Simulation summary

r2SCAN+rVV10 predicts that the CaCs2O2 (121) surface (Ibam) has a surface energy per unit area of 0.47 J/m^2.
r2SCAN+rVV10 predicts that CdBiSbO6 (P312) has a volume of 13.3 Å³ per atom.
r2SCAN+rVV10 predicts that FeMgLaSrO6 (Cm) has a site magnetic moment (max.) of 2.34 Bohr magnetons, a volume magnetization μ0M of 0.00 T and a FM stabilisation energy against the most favourable competing order of -16 meV per magnetic atom.
r²SCAN predicts that BeSiAs2 (P-4m2) has a volume of 18.9 Å³ per atom.
r²SCAN gives Sc3Se4 (Cmmm) an E_form of -1.96 eV/atom.
HSE06 gives InCs3S3 (C2/m) a computed bandgap energy of 3.49 eV.
G0W0 from r2SCAN predicts that Al7RbO2N6 (Cmc21) has a computed Eg^QP (G₀W₀) of 5.83 eV.
RPBE gives the CuFe2 (001) surface (Fmmm) (slab: large) a RPBE adsorption energy of H of -0.12 eV, a RPBE adsorption energy of Cl of -0.96 eV and a ΔE_H* − ΔE_Cl* (RPBE) of 0.84 eV.
r2SCAN+rVV10 gives SrSmInSeS3 (Pnma) an E_form of -1.81 eV/atom.
r²SCAN gives MnCuCs2Se2S2 (Fdd2) a crystal density of 4.04 g/cc, an energy relative to competing phases of 48 meV/atom and a cohesive energy Ec of 3.37 eV/atom.
r2SCAN+D4 gives the (001) surface of zavaritskite (BiOF) (P4/nmm) an ionization energy of 6.96 eV.
the study of doping limits (r2SCAN+rVV10, against HSE06's band edges) predicts that AlCuSiSe4 (I-4) has a p-type dopability limit above the valence band edge of 0.39 eV, an n-type Fermi-level pinning position below the conduction band edge of 1.50 eV and a doping limit (lesser of n-type and p-type) of 0.39 eV.
r²SCAN gives the TiZnN2 (100) surface (Pna21) an Ead (intact CH4, r2SCAN) of -0.47 eV.
r2SCAN+rVV10 predicts that the InHg2LiTe4 (001) surface (I-42m) has an ionization energy of 5.61 eV.
r²SCAN gives AlCuLi2 (F-43m) a crystal density of 3.19 g/cc, a cohesive energy Ec of 2.83 eV/atom and a density of states at the Fermi energy of 0.311 per eV per atom.
r²SCAN gives RhAl2 (I4/mmm) a magnetic moment per atom of 0.00 μB/atom.
r²SCAN gives ordered Ge0.125Si0.875C (R3m) a r2SCAN high-frequency relative permittivity of 6.93.
r²SCAN predicts that MgAgGe22O47 (Pm) has a magnetic moment per atom of 0.00 μB/atom.
r²SCAN predicts that the CoCaSi2 (150) surface (Cmcm) (ISPIN = 1) has a surface energy per unit area of 1.10 J/m^2.
r²SCAN gives Cu2PaSi2 (I4/mmm) a crystal density of 8.83 g/cc, an energy relative to competing phases of -58 meV/atom, a cohesive energy Ec of 5.15 eV/atom and a density of states at the Fermi energy of 0.84 per eV per atom.
r²SCAN gives NiTiO3 (Imm2) a magnetic moment per atom of 0.00 μB/atom. Experiment gives NiTiO3 (R-3) a saturation moment per atom of 0.446 μB (in a saturating field, 1.5 K, pulsed-field magnetisation).
the study of adsorption in HSE06 (starting from r2SCAN's structures) gives the (001) surface of Pt2Si (I4/mmm) an Ead of H using HSE06 of -0.60 eV.
r²SCAN gives Bi2Pd3S2 (I213) a volume of 21.1 Å³ per atom.
HSE06 gives InBiSr2O6 (P21/c) a computed direct band gap of 2.25 eV and a computed E_gap with SO coupling of 2.25 eV.
r2SCAN+rVV10 gives W3SeS5 (Cc) an E_form of -0.86 eV/atom.
r²SCAN predicts that Hf2LaN4 (P21/c) (ISPIN = 1) has a volume of 13.8 Å³ per atom.
r²SCAN gives Li3Hf6N8 (P-3m1) a volume of 11.1 Å³ per atom.
r²SCAN gives NiMg6Li (I4/mmm) a volume of 18.9 Å³ per atom.
r2SCAN+rVV10 gives Cr3Sc2O12 (Fmm2) a magnetic moment per atom of 0.00 μB/atom.
r2SCAN+U gives the (001) surface of La3CuO6 (P2/m) a surface energy per unit area of 1.00 J/m^2.
RPBE gives the (110) surface of CoIrB4 (Pmm2) (remark: on (110), nearest to B, at a higher saddle than the lowest, with the bond at 1.22 Å) a transition-state energy ETS for dissociative adsorption of CO2 with the RPBE functional of 0.73 eV.
r²SCAN gives AuCu3-type Pd3Y a shear modulus G of 58 GPa and a Young's modulus (Y) of 154 GPa.